First-principles data

Task: estimate the revPBE result for BeAl (Pm-3m).
Answer: mean density of states in a window of roughly ±0.2 eV centred on EF 0.335 states/eV per atom, mean Fermi velocity ⟨vF⟩ 13.86 10⁵ m/s and relative energy E_rel (reference: P-6m2 structure) -35.45 meV/atom

Q: What does r²SCAN give for a freestanding sheet of Nb3I8 (triniobium octaiodide) (remark: doubtful: the average over energy may be far from the value at the Fermi level itself, and can even change the other way)?
A: The mean density of states in a window of roughly ±0.2 eV centred on EF is 0.490 states/eV per atom.

Task: estimate the GGA-PBEsol result for Mn6ZnGeC2 (P4/mmm) (+2.25% shear strain between [100] and [001]).
Answer: total magnetic moment per atom 0.84 Bohr magnetons per atom

Q: What does PBE+D3(BJ) give for VW2NbS8 (No. 25) (+2% [100] uniaxial strain)?
A: The mean density of states in a window of roughly ±0.4 eV centred on EF is 0.301 states/eV per atom, the spin polarization near the Fermi level is -16.32 %, the largest local spin magnetic moment μ_spin is 0.839 μB, the elastic strain energy is 3.906 meV/atom and the uniaxial stress (tension positive) is 3.672 GPa.

Task: estimate the GGA-PBEsol result for TiV3O8 (No. 12).
Answer: unit-cell edge length a 9.100 Å, unit-cell parameter b 5.682 Å, lattice parameter c 4.552 Å, volumetric mass density 4.639 g/cm3, average nearest-neighbor distance 1.903 Å and conventional unit cell angle β 90.30 °

Q: What does RPBE give for Pt2MnGa (No. 225)?
A: The total magnetic moment per atom is 1.05 Bohr magnetons per atom.

Q: What does PET-OMat-S (machine-learned potential) give for Nb2CN (No. 227)?
A: The configurational energy (R-3m ordering taken as zero) is 0.714 meV/atom.

Task: estimate the GGA-PBE result for BaCaCu2Se4 (P4/mmm) (on the lattice of SrCaCu2Se4).
Answer: average nearest-neighbor distance 2.640 Å and average distance from the Ba site to its 8 nearest neighbors 3.305 Å

Q: What does non-SCC DFTB (tight binding) give for alpha-cristobalite silica (-2% [001] uniaxial strain)?
A: The frequency of the lowest Γ-point optical mode (negative values denote imaginary frequencies) is 48.00 cm-1.

Q: What does r²SCAN give for InCu3O2 (P2) (+3.6% biaxial strain in the (001) plane) (remark: doubtful: so small a gap may close between the k-points)?
A: The theoretical VBM–CBM gap is 0.03 eV.

Task: estimate the revPBE result for NiAg2Zn (No. 123).
Answer: mean atomic volume 15.3 Å³/atom

Task: estimate the r²SCAN result for Hf2Nb3N5 (R-3m) (at 10 GPa).
Answer: mean density of states in a window of roughly ±0.2 eV centred on EF 0.372 states/eV per atom

Q: What does LDA give for LiSbSe2 (No. 156)?
A: The mean atomic volume is 27.2 Å³/atom.

Task: estimate the LDA result for clinoenstatite-type magnesium metagermanate.
Answer: conduction-band effective mass 0.35 m0

Q: What does WC give for HfO2 (hafnium oxide) (No. 137)?
A: The mean atomic volume is 10.9 Å³/atom.
Experimentally, HfO2 (P21/c) has a volume of 11.53 Å³/atom (diffraction).

Task: estimate the GGA-PBEsol result for LaYSc2O6 (No. 123).
Answer: mean atomic volume 12.8 Å³/atom

Q: What does GGA-PBEsol give for Ni2BiBr (P-6m2) (at 10 GPa)?
A: The unit-cell edge length a is 3.876 Å, the lattice parameter c is 5.059 Å, the volumetric mass density is 10.25 g/cm3, the average nearest-neighbor distance is 2.513 Å and the average distance from the Bi site to its 6 nearest neighbors is 2.589 Å.

Task: estimate the GFN1-xTB (tight binding) result for ordered In0.5Ga0.375Al0.125N (No. 156) (ε_biax = -1.5% in the (11-20) plane).
Answer: elastic strain energy 3.348 meV/atom and direction-averaged in-plane stress σip (positive for tension) -2.412 GPa

Q: What does HSE give for tetragonal silver indium sulfide?
A: The theoretical VBM–CBM gap is 1.37 eV.
In the lab, it shows a band gap of 1.87 eV (tetragonal chalcopyrite).

Q: What does SCAN give for TiTaRuAl (No. 99)?
A: The mean density of states in a window of roughly ±0.2 eV centred on EF is 1.068 states/eV per atom and the mean Fermi velocity ⟨vF⟩ is 2.660 10⁵ m/s.

Task: estimate the GGA-PBEsol result for Mg2ZnAs2 (No. 139) (remark: without LO-TO splitting).
Answer: highest phonon wavenumber at q = 0 (without LO–TO splitting) 327 cm-1

Q: What does GGA-PBE give for Rh2O3(II)-type indium oxide (ε_biax = -1.5% in the (100) plane)?
A: The mean atomic volume is 12.7 Å³/atom.
Experimentally, unstrained In2O3 (R-3c) has a volume of 12.61 Å³/atom (diffraction).

Q: What does LDA give for Ti4CN (I-4m2) (+2% uniaxial strain along [100])?
A: The mean density of states in a window of roughly ±0.2 eV centred on EF is 0.538 states/eV per atom, the elastic strain energy is 5.771 meV/atom and the uniaxial stress (tension positive) is 7.106 GPa.

Q: What does GGA-PBEsol give for NaLaTa2O6 (No. 123) (ε_biax = +1% in the (110) plane)?
A: The (110) out-of-plane strain is -1.008 %.

Q: What does rev-vdW-DF2 give for TaSnTe4 (No. 187)?
A: The mean density of states in a window of roughly ±0.2 eV centred on EF is 0.840 states/eV per atom.

Task: estimate the PET-OMat-S (machine-learned potential) result for Cs2AuInBr6 (Fm-3m) (at 1.5 GPa).
Answer: mean atomic volume 33.2 Å³/atom

Task: estimate the GGA-PBEsol result for ordered HgSe0.5Te0.5 (No. 3).
Answer: Voigt–Reuss–Hill shear modulus 14.32 GPa and isotropic Young's modulus in the Voigt–Reuss–Hill (VRH) scheme 37.36 GPa

Q: What does vdW-DF give for Cu3In (No. 164) (remark: doubtful)?
A: The mean density of states in a window of roughly ±0.2 eV centred on EF is 0.315 states/eV per atom.

Q: What does PBEsol+D3(BJ) give for Cs4SeS4 (No. 215)?
A: The Poisson's ratio νH in the Hill approximation is 0.318, the polycrystalline P-wave velocity is 2.838 km/s, the speed of sound (shear waves, polycrystal) is 1.467 km/s and the elastic Debye temperature θD is 149.7 K.

Task: estimate the r²SCAN result for In4N3P (No. 25).
Answer: mean atomic volume 17.8 Å³/atom

Task: estimate the GGA-PBEsol result for B2 CoGa (No. 221).
Answer: volumetric mass density 9.319 g/cm3, average nearest-neighbor distance 2.460 Å, unit-cell edge length a 2.841 Å and average distance from the Co site to its 12 nearest neighbors 2.587 Å
In the lab, CoGa (Pm-3m) shows a = 2.875 Å (B2).

Q: What does r²SCAN give for BiAlO3 (No. 140)?
A: The conduction-band effective mass is 0.24 m0.